Computed values

- BaScS₂F (P4/mmm): r2SCAN+SOC valence spin splitting 0.00 meV, valence spin splitting coefficient α 0.00 eV Å, conduction spin splitting 0.00 meV, conduction spin splitting coefficient α 0.00 eV Å
- Ca₃Ni₂Sn₂ (Pbcm): r²SCAN mean Bader charge (Ca) 1.33 e, mean Bader charge (Ni) -0.80 e, mean Bader charge (Sn) -1.20 e
- Eu2PBr (R-3m): r2SCAN+rVV10 interband ε2 (3 eV) 4.7, interband ε2 (5 eV) 4.7
- Zr6IrZn5 (Cmmm), 193Ir Mössbauer spectrum: r²SCAN isomer shift against Ir metal (Ir) 1.87 mm/s
- SrSnBr₄ (C2/m): r2SCAN+rVV10 nearest neighbours (Sn–Br) 2.98 Å, nearest neighbours (Sr–Br) 3.03 Å
- Tl₃MnCl₅ (I4/mcm): r2SCAN+U+rVV10 volume 27.7 Å³ per atom
- Ac₂NI₃ (C2/m): r2SCAN+rVV10 field gradient Vzz (N) 2.18 ×10²¹ V/m², field gradient's asymmetry (N) 0.16, quadrupole coupling size (N) 1.08 MHz, highest NQR line (N) 0.851 MHz
- Sc3Se4 (C2/m): r²SCAN permittivity at 633 nm (ε1) 6.5, permittivity at 633 nm (ε2) 0.96
- Mg2NiRh2PdZn2 (P-4m2): r²SCAN elastic constant (C11) 249 GPa, elastic constant (C12) 70.5 GPa, elastic constant (C13) 119 GPa, elastic constant (C33) 201 GPa, elastic constant (C44) 91.7 GPa, elastic constant (C66) 43.2 GPa
- Zr₂AuO (Cmcm): r²SCAN formation energy -1.64 eV per atom
- Rb₂CrPu₃O₁₂ (C2/m): r2SCAN+U theoretical least direct gap 0.97 eV, theoretical band gap with spin-orbit coupling 0.71 eV
- BaZrSeS2 (P4/mmm): r2SCAN+rVV10 field gradient Vzz (Ba) 1.24 ×10²¹ V/m², field gradient's asymmetry (Ba) 0.00, quadrupole coupling size (Ba) 7.08 MHz, highest NQR line (Ba) 3.54 MHz, field gradient Vzz (Zr) 5.19 ×10²¹ V/m², field gradient's asymmetry (Zr) 0.00
- LiCr₅S₈ (Cm): r²SCAN nearest neighbours (Cr–S) 2.34 Å, nearest neighbours (Li–S) 2.54 Å
- TaRhIrPd (Pmmm): r²SCAN elastic constant (C11) 431 GPa, elastic constant (C12) 226 GPa, elastic constant (C13) 217 GPa, elastic constant (C22) 430 GPa, elastic constant (C23) 205 GPa, elastic constant (C33) 419 GPa
- NbNiIrGa (I-4m2): r²SCAN permittivity at 633 nm (ε1) 7.6, permittivity at 633 nm (ε2) 32
- Ta₂NiB₂ (P4/mbm): r²SCAN unscreened plasma energy of free electrons 3.73 eV, least unscreened plasma energy over polarisations 3.63 eV, lowest plasmon 22.26 eV, sunlight absorbed by an opaque piece 48 %, daylight through a 10 nm film 25 %, width of hyperbolic range 0.00 eV
- CuMg₁₄CoO₁₆ (Pmmm): r2SCAN+U electron density of states mass 6.6 m_e, effective density of conduction states at 300 K 4.2e+20 per cm³, distance to the next conduction band of its spin 2.03 eV, hole mass 4.7 m_e, hole density of states mass 5.6 m_e, effective density of valence states at 300 K 3.3e+20 per cm³
- ScNiPtCu (Pmmm): r²SCAN bulk modulus 168 GPa
- K₃In₂P₃ (Cmcm): r2SCAN+rVV10 bulk over shear modulus 2.41, longitudinal sound speed 3.67 km/s, transverse sound speed 1.90 km/s, mean sound speed 2.13 km/s, Debye temperature 205 K, minimum lattice thermal conductivity 0.44 W/(m K)
- BaCuGe₃ (I4mm): r²SCAN elastic constant (C11) 112 GPa, elastic constant (C12) 52.8 GPa, elastic constant (C13) 38.2 GPa, elastic constant (C33) 109 GPa, elastic constant (C44) 51.3 GPa, elastic constant (C66) 39.8 GPa
- Cs₂P₃ (Fmmm): r2SCAN+rVV10 electron density of states mass 0.81 m_e, effective density of conduction states at 300 K 1.8e+19 per cm³, distance to the next conduction band 0.43 eV, hole mass 0.94 m_e, hole density of states mass 1.0 m_e, effective density of valence states at 300 K 2.6e+19 per cm³
- tetragonal YNbO4 (I41/a): GW (G₀W₀@r2SCAN) theoretical band gap 6.01 eV [expt.: YNbO4 (monoclinic fergusonite, C2/c): band gap 4.55 eV (powder, UV-vis diffuse reflectance)]
- MgZnSe₂ (Pmn2₁): HSE06 theoretical band gap 2.98 eV
- CsK₂LaI₆ (R3): r2SCAN+rVV10 formation energy -1.70 eV per atom